Computed values

| crystal | space group | system | method | remark | highest-frequency Γ mode without LO–TO splitting [1/cm] | experiment |
|---|---|---|---|---|---|---|
| Pb4SSe2Te | R3m | at 3 GPa | DFT-PBEsol | without LO-TO splitting | 209 | - |
| Hf4 S5 Se3 | Pm, monoclinic | - | rVV10 | without LO-TO splitting | 308 | - |
| Ge2 Pt1 | Fm-3m, cubic | - | rev-vdW-DF2 | without LO-TO splitting | 165 | - |
| Al1 Se1 | R-3m, rhombohedral | - | rev-vdW-DF2 | without LO-TO splitting | 451 | - |
| chalcopyrite AgGaS2 | I-42d, tetragonal | under uniaxial strain of -0.75% in the [001] direction | N12 | without LO-TO splitting | 359 | unstrained AgGaS2 (I-42d): highest zone-centre phonon = 368 cm⁻¹ (a transverse E mode) |
| Hf2AgNi | Amm2 | - | DFT-PBEsol | without LO-TO splitting | 199 | - |
| Ca2 Se3 Sn1 | P-3m1, trigonal | - | PET-OMAD-S (machine-learned potential) | without LO-TO splitting | 246 | - |
| PdSb2 | Pnnm | -2.4% uniaxial strain along [010] | DFT-HSE06 | without LO-TO splitting | 222 | - |
| Al1 Ga2 P3 | C222_1, orthorhombic | - | DFT-PBEsol | without LO-TO splitting | 440 | - |
| Cd1 Cu2 Se2 Si1 Te2 | C2, monoclinic | - | SevenNet-0+D3(BJ) (machine-learned potential) | without LO-TO splitting | 389 | - |
| InGa4As2Sb3 | Imm2 | +2% biaxial strain in the (001) plane | DFT-r2SCAN | without LO-TO splitting | 243 | - |
| C40 CrSi2 | P6_222, hexagonal | (0001) plane strained biaxially by -3% | DFT-r2SCAN | without LO-TO splitting | 522 | unstrained CrSi2 (P6422): highest zone-centre phonon = 456 cm⁻¹ (single crystal, 295 K, circularly polarised Raman) |
| F6 Pb1 Sr1 | R-3, rhombohedral | - | SevenNet-l3i5 (machine-learned potential) | without LO-TO splitting | 493 | - |
| Mg3NSb | Pm-3m | at 10 GPa | DFT-PBEsol | without LO-TO splitting | 551 | - |
| chalcopyrite ZnSnN2 | I-42d | -1% biaxial strain in the (001) plane | DFT-PBEsol | without LO-TO splitting | 648 | - |
| Lu6 N3 O1 S2 | C2/m, monoclinic | - | DFT-PBEsol | without LO-TO splitting | 484 | - |